{"formula": "tetragonal Cs3NbO8", "sg": "I-42m", "xc": "r2SCAN", "CBM effective mass [mₑ]": 2.06}
{"formula": "tetragonal AgCo2AlTe4", "sg": "I-42m", "xc": "r2SCAN", "remark": "not the ground state; doubtful", "formation energy from the elements [eV/atom]": 0.0}
{"formula": "orthorhombic TaTi3Co12", "sg": "Immm", "case": "pressurized to 4.5 GPa", "xc": "PBEsol", "volume [Å³ per atom]": 11}
{"formula": "FeNi5", "sg": "Cmmm", "xc": "mBEEF", "density of states N(E) averaged over approximately E_F ± 0.2 eV [states/eV per atom]": 0.622, "near-E_F spin polarization [%]": -53.97, "highest spin magnetic moment among all atomic sites [μB]": 3.095}
{"formula": "K3Mg2F7", "sg": "I4/mmm", "xc": "PET-OMAD-S (machine-learned potential)", "volume [Å³ per atom]": 14}
{"formula": "thiospinel CuRh2S4", "observed": "volume 16.76 Å³/atom (diffraction)", "xc": "PBEsol", "volume [Å³ per atom]": 16}
{"formula": "orthorhombic ordered Si1.5Ge0.5C", "sg": "C222", "xc": "PET-OMAD-S (machine-learned potential)", "elastic Debye temperature θ_D [K]": 712.4}
{"formula": "hexagonal AlB2", "sg": "P6/mmm", "case": "uniaxial strain ∥ [11-20]: +3%", "xc": "HSE06", "density of states N(E) averaged over approximately E_F ± 0.2 eV [states/eV per atom]": 0.107, "strain energy [meV atom⁻¹]": 13.37, "σ_uniaxial (tensile > 0) [GPa]": 16.26}
{"formula": "hexagonal Ti3Ru3GeSi2", "sg": "P-62m", "xc": "SevenNet-0 (machine-learned potential)", "bulk modulus K [GPa]": 161}
{"formula": "tetragonal Pd9NiIn2", "sg": "P4/mmm", "xc": "PET-OMat-S (machine-learned potential)", "lowest optical phonon frequency at Γ (imaginary shown as negative) [1/cm]": 63.34}
{"formula": "monoclinic Be2Ge2P3Bi", "sg": "C2", "xc": "r2SCAN", "mass per unit volume [g/cm3]": 4.907, "mean nearest-neighbor separation [Å]": 2.257, "lattice constant a [Å]": 12.07, "b-axis lattice constant [Å]": 5.389, "lattice parameter c [Å]": 5.410, "lattice parameter β (conventional cell) [°]": 116.5}
{"formula": "InGaAl4Bi2Sb4", "sg": "Cm", "xc": "PBEsol", "formation energy from the elements [eV/atom]": 0.0}
{"formula": "tetragonal VMn2", "sg": "I4/mmm", "xc": "RPA@PBEsol", "remark": "doubtful: it includes the strain energy of another functional's geometry", "formation energy from the elements [eV/atom]": -0.1}
{"formula": "tetragonal Hf5RhRu4", "sg": "P4/mmm", "case": "(001) plane strained biaxially by +2%", "xc": "HSE06", "remark": "doubtful", "density of states N(E) averaged over approximately E_F ± 0.2 eV [states/eV per atom]": 0.203}
{"formula": "tetragonal Ti3Fe4", "sg": "I4/mmm", "xc": "PBEsol", "remark": "doubtful", "net magnetic moment μ [μB/atom]": 0.9}
{"formula": "monoclinic Sr5BiPO2", "sg": "Cm", "xc": "HSE06", "onset of the high-absorption region (α ≥ 10/μm) [eV]": 2.371, "spectral reflectance at 589 nm [%]": 27.38, "589 nm refractive index": 3.179, "extinction coefficient at 589 nm": 0.216, "193 nm refractive index": 1.406, "extinction coefficient at 193 nm": 1.417}
{"formula": "tetragonal ordered Nb0.8Ta0.2C", "sg": "I4/m", "xc": "r2SCAN", "mass per unit volume [g/cm3]": 9.062, "mean nearest-neighbor separation [Å]": 2.230, "lattice constant a [Å]": 7.081, "lattice parameter c [Å]": 4.477, "average distance from the Nb site to its 6 nearest neighbors [Å]": 2.242}
{"formula": "tetragonal Ti2FeIr2PdZn2", "sg": "P-4m2", "xc": "PBEsol", "formation energy from the elements [eV/atom]": -0.6}
{"formula": "MnRuP", "sg": "P-62m", "xc": "r2SCAN", "remark": "not the ground state", "elastic stiffness c13 [GPa]": 137.4, "elastic stiffness c33 [GPa]": 265.7, "elastic stiffness c44 [GPa]": 100.4, "highest spin magnetic moment among all atomic sites [μB]": 3.842, "polycrystalline Poisson's ratio ν (Hill average)": 0.290, "v_L (polycrystal) [km s⁻¹]": 6.458}
{"formula": "orthorhombic BeZnGe2N4", "sg": "Ama2", "xc": "HSE06", "mass per unit volume [g/cm3]": 5.563, "mean nearest-neighbor separation [Å]": 1.849, "lattice constant a [Å]": 6.170, "b-axis lattice constant [Å]": 6.179, "lattice parameter c [Å]": 8.633}
{"formula": "SrCaInN", "sg": "Cmcm", "xc": "r2SCAN", "volume [Å³ per atom]": 24}
{"formula": "Mn2Fe4CoNi5", "sg": "Pmm2", "case": "+1% uniaxial strain along [010]", "xc": "PBEsol", "volume [Å³ per atom]": 11}
{"formula": "tetragonal EuCuAs", "sg": "P4/nmm", "observed": "EuCuAs (hexagonal BeZrSi-type, P63/mmc): ordered moment 6.95 μB (for Eu, 1.5 K, powder neutron diffraction)", "xc": "BEEF-vdW", "density of states N(E) averaged over approximately E_F ± 0.2 eV [states/eV per atom]": 0.896, "near-E_F spin polarization [%]": 93.76, "highest spin magnetic moment among all atomic sites [μB]": 6.607}
{"formula": "monoclinic V5Al", "sg": "C2/m", "case": "at the lattice parameters of Cr5Al", "xc": "PBEsol", "density of states N(E) averaged over approximately E_F ± 0.2 eV [states/eV per atom]": 1.274}